formula & space group & method & result & experiment \\
\hline
indium(III) sulfide & I4₁/amd & DFT (r2SCAN) & band gap pressure coefficient 84.4 meV/GPa; calculated volumetric deformation potential of the energy gap -4.82 eV; inverse volume compressibility 57.1 GPa & bulk modulus = 57 GPa (powder, 300 K, synchrotron X-ray diffraction in a diamond anvil cell); In2S3 (spinel, Fd-3m): pressure slope of the gap = 76 meV/GPa (298 K, indirect gap, optical absorption) \\
Ta2FeCo & Amm2 & DFT (r2SCAN) & density of states at the Fermi level with spin-orbit coupling 0.69 per eV per atom; cohesive energy per atom with spin-orbit coupling (SOC) 6.08 eV per atom & - \\
Pd₆AgSe₈ & R3̄ & DFT (r2SCAN) & Ag 4d PDOS at EF (states/eV/Ag atom) 0.046; Pd 4d PDOS at EF (states/eV/Pd atom) 0.45; Se 4p PDOS at EF (states/eV/Se atom) 0.52 & - \\
RbCsP₃ & Fmmm & r2SCAN+rVV10 shifted to the HSE06 gap & long-wavelength refractive index 2.44; electronic dielectric constant 5.95; refractive index at 589 nm 3.33; Δn (long-wavelength limit) 0.623; optical anisotropy Δn (589 nm) 1.932; direct absorption onset at α = 1 μm⁻¹ 1.75 eV & - \\